First-principles data

crystal	symmetry	system	theory	remark	result	lab value
CuAlO2 (copper(I) aluminate)	R3m, rhombohedral	-	DFT (PBEsol)	-	volume 11.0 Å3/atom	CuAlO2 (R-3m): volume = 10.04 Å³/atom (diffraction)
NaLiSe	F-43m	-2.25% biaxial strain in the (001) plane	DFT (LDA)	-	electron effective mass m* 0.25 m₀	-
GeZrO4	R-3m	-	r²SCANh	-	calculated minimum direct energy gap 3.374 eV	-
Al2NiTa	I-4m2, tetragonal	+3% uniaxial strain along [110]	PET-MAD-S 1.6 (machine-learned potential)	-	E(ε) − E(0) 11.64 meV/atom; uniaxial stress (+ tensile, − compressive) 8.004 GPa	-
Nb5P6	P63/mcm, hexagonal	-0.75% biaxial strain in the (0001) plane	DFT (PBEsol)	-	strain along the (0001) plane normal 0.674 %	-
Cd6S3Se2Te	P3m1	-	MACE-MPA-0 (machine-learned potential)	-	formation energy -0.59 eV/atom	-
Be2Zn3S4Se	R3m	+1.6% uniaxial strain along [11-20]	DFT (PBEsol)	-	lattice parameter c 45.25 angstrom; crystal density 3.910 g/cm3; average nearest-neighbor distance 2.197 angstrom; shortest center-to-vertex distance in the Be coordination polyhedron 2.081 angstrom; longest center-to-vertex distance in the Be coordination polyhedron 2.264 angstrom; ⟨ε_⊥⟩ -0.428 %	-
BaSnHf2O6	P4/mmm	-	MACE-MPA-0 (machine-learned potential)	-	lowest zone-center optical phonon frequency (negative if imaginary) -130.6 cm⁻¹	-
ScAuSi	P-6m2	-	DFT (PBE)	doubtful	electronic DOS in a window of about ±0.4 eV centered on the Fermi energy 0.242 states/eV per atom	-
ZnPbSiS4	R3m, rhombohedral	-	PBE+D3(BJ)	-	calculated energy gap 0.00 eV	-
cubic strontium tin oxide	-	-	WC	-	Voigt–Reuss–Hill shear modulus 93.70 GPa; aggregate Young's modulus Y (VRH) 234.3 GPa; second-order elastic constant C11 307.8 GPa; second-order elastic constant C12 80.52 GPa; second-order elastic constant C44 82.34 GPa	-
TiSiO4 (titanium orthosilicate)	C2, monoclinic	-	PBEsol+U	-	average high-frequency dielectric constant 2.545; long-wavelength index of refraction (isotropic average) 1.595	-
Ni2YP2	I4/mmm, tetragonal	-	DFT (PBEsol)	-	volume 13.7 Å3/atom	-
La2SrP2Cl2	Cc, monoclinic	-1% biaxial strain in the (001) plane	DFT (PBEsol)	-	E(ε) − E(0) 1.019 meV/atom; avg. in-plane stress (+ = tension) -0.572 GPa	-
rutile germanium oxide	-	+2% uniaxial strain along [001], other dimensions held	DFT (PBEsol)	-	reciprocal of the direction-averaged inverse hole effective mass 1.283 m₀; E(ε) − E(0) 5.970 meV/atom; uniaxial stress (+ tensile, − compressive) 9.889 GPa	-
W4Se7Te	Cm, monoclinic	-	GFN1-xTB (tight binding)	without LO-TO splitting	highest-frequency Γ mode without LO–TO splitting 308 cm⁻¹	-